First-principles data

MACE-MPA-0 (machine-learned potential) run on In2GaAlO6 (space group P-6m2), [0001] axis strained uniaxially by +1% finished: volume per atom = 11.7 Å³/atom
PBE run on Na3Cu5O4 (space group Cm), -0.8% biaxial strain in the (001) plane finished: volume per atom = 14.3 Å³/atom
PET-MAD-S 1.6 (machine-learned potential) run on KNaI2 (space group R-3m) finished: volume per atom = 38.3 Å³/atom
PBE run on In2AlAs3 (space group P3m1), [11-20] axis strained uniaxially by -1.2% finished: volume per atom = 27.5 Å³/atom
PET-MAD-S 1.6 (machine-learned potential) run on Bi4Ti3O12 (space group C2/m), at 4 GPa finished: volume per atom = 12.4 Å³/atom [experimental value: Bi4Ti3O12 (Fmmm) at ambient pressure: volume 12.97 Å³/atom (diffraction)]
r2SCAN run on BaPb3 (space group R-3m), biaxial ε∥ = -2.25%, (0001) plane finished: volume per atom = 33.2 Å³/atom
CHGNet 0.3.0+D3(BJ) (machine-learned potential) run on LaBiAl2O6 (space group R32) finished: volume per atom = 10.9 Å³/atom
PBE+D3 run on Sn2SSe3 (space group P-3m1), -1% biaxial strain in the (0001) plane finished: volume per atom = 25.7 Å³/atom